Simulation summary

1. Mg₂CdZnO₄ (P3m1, #156): r²SCAN+D4 (remark: doubtful) static k value 7.6
2. shandite-type Ni₃In₂Se₂: DFT (r2SCAN) formation energy -0.37 eV atom⁻¹
3. Na2AlH5 (P4/mmm): optB88-vdW theoretical E_gap 2.16 eV
4. Cu₃Ga₂ (P-3m1, #164): DFT-PBEsol theoretical E_gap 0.00 eV
5. SrMnNiAs₂ (I-4m2, #119): DFT-PBEsol net magnetic moment μ 0.58 μB per atom
6. Cu2CoSn (F-43m), on the lattice of Au2CoSn: PBEsol+DMFT theoretical E_gap 0.00 eV
7. K2NiF4-type Ca₂GeO₄: DFT (r2SCAN) E_onset (α = 10 μm⁻¹) 5.365 eV, spectral reflectance at 589 nm 10.26 %, refractive index at 589 nm 1.943, extinction coefficient k at 589 nm 0.000, refractive index at 193 nm 2.506, extinction coefficient k at 193 nm 0.399
8. Nb₅Si₃ (I4/mcm, #140): SOGGA density of states within about 0.4 eV of the Fermi energy 0.432 states/eV per atom
9. beta-WO₃ (Pbcn, #60), -3% biaxial strain in the (001) plane: SevenNet-0 (machine-learned potential) mean atomic volume 13.7 Å3/atom [measured: unstrained WO3 (P21/c): volume = 13.22 Å³/atom (diffraction)]
10. CoPd₇ (I4/mmm, #139): DFT (r2SCAN) density of states within about 0.2 eV of the Fermi energy 1.069 states/eV per atom, spin polarization around the Fermi energy -44.73 %, maximum site-projected spin moment 2.304 μ_B
11. Mg2MoInO6 (R3): CAM-B3LYP maximum site-projected spin moment 0.888 μ_B
12. YRu₂Cd₃ (P6/mmm, #191): SG4 density of states within about 0.2 eV of the Fermi energy 1.011 states/eV per atom
13. V₃PdCu (I4mm, #107), -3% biaxial strain in the (001) plane: DFT (r2SCAN) mean atomic volume 13.0 Å3/atom
14. YPd₆Sb (P4/mmm, #123), +2.4% uniaxial strain along [001]: hybrid DFT (HSE06) theoretical E_gap 0.00 eV
15. Sr₃IrC₃P₂N (Pm, #6): SevenNet-l3i5 (machine-learned potential) (remark: without LO-TO splitting) highest optical phonon frequency at Γ 1665 cm-1
16. LaY3Ge2Mo2O16 (C2), +1.5% biaxial strain in the (010) plane: DFT (r2SCAN) mean atomic volume 12.6 Å3/atom